SevenNet-l3i5 (machine-learned potential) gives BiMg$_{2}$ in No. 139 (remark: without LO-TO splitting) a highest optical phonon frequency at Γ of 220 cm^-1.
GGA-PBEsol predicts that AlB2-type titanium diboride (at a pressure of 16 GPa) (remark: without LO-TO splitting) has a highest optical phonon frequency at Γ of 964 cm^-1.
GGA-PBEsol predicts that TlAlF$_{4}$ (thallium tetrafluoroaluminate) in No. 123 (remark: without LO-TO splitting) has a highest optical phonon frequency at Γ of 620 cm^-1.
GGA-PBE predicts that B1 rubidium bromide (biaxially strained by +1.5% in the (110) plane) (remark: without LO-TO splitting) has a highest optical phonon frequency at Γ of 77 cm^-1. Measurements on RbBr (Fm-3m) find a highest zone-centre phonon of 88 cm⁻¹ (film, far-infrared transmission).
GGA-PBEsol gives C$_{2}$Cs$_{2}$Pt in No. 164 (remark: without LO-TO splitting) a highest optical phonon frequency at Γ of 1797 cm^-1. In the lab, it shows a highest zone-centre phonon of 1835 cm⁻¹ (powder, Raman).
EAM (force field) gives Al$_{2}$CoCu in No. 160 (remark: doubtful: it relaxed to a cell whose proportions differ from the given one's by over 8%; without LO-TO splitting) a highest optical phonon frequency at Γ of 306 cm^-1.
DFT-LDA predicts that WZ indium arsenide (biaxially strained by +1% in the (11-20) plane) (remark: without LO-TO splitting) has a highest optical phonon frequency at Γ of 217 cm^-1. Experimentally, InAs (P63mc) has a highest zone-centre phonon of 217.2 cm⁻¹ (nanostructure, 78 K, Raman scattering).
MACE-MPA-0 (machine-learned potential) gives Cu2OSe in P-6m2 (remark: without LO-TO splitting) a highest optical phonon frequency at Γ of 542 cm^-1.
PET-OMat-S (machine-learned potential) gives SnSi6Ge7 in R3 (remark: without LO-TO splitting) a highest optical phonon frequency at Γ of 391 cm^-1.
GGA-PBEsol gives ScAlO$_{3}$ (scandium aluminate) in No. 12 (biaxially strained by -0.8% in the (001) plane) (remark: without LO-TO splitting) a highest optical phonon frequency at Γ of 775 cm^-1.
GGA-PBE predicts that Zn2SSe in P3m1 (+2% uniaxial strain along [11-20], other dimensions held) (remark: without LO-TO splitting) has a highest optical phonon frequency at Γ of 279 cm^-1.
PET-OMat-S (machine-learned potential) gives PtIn2 in Fm-3m (+2% biaxial strain in the (001) plane, other dimensions held) (remark: without LO-TO splitting) a highest optical phonon frequency at Γ of 121 cm^-1.
MACE-MPA-0 (machine-learned potential) predicts that NbO$_{8}$Ti$_{3}$ in No. 25 (remark: without LO-TO splitting) has a highest optical phonon frequency at Γ of 799 cm^-1.
r²SCAN gives zinc-blende FeN in F-43m (+0.5% biaxial strain in the (001) plane) (remark: without LO-TO splitting) a highest optical phonon frequency at Γ of 658 cm^-1.
Stillinger-Weber (force field) predicts that ordered Cd$_{0.2}$Hg$_{0.8}$S in No. 156 (remark: without LO-TO splitting) has a highest optical phonon frequency at Γ of 369 cm^-1.
PET-MAD-S 1.6 (machine-learned potential) predicts that AlAs$_{2}$Tl in No. 123 (remark: without LO-TO splitting) has a highest optical phonon frequency at Γ of 249 cm^-1.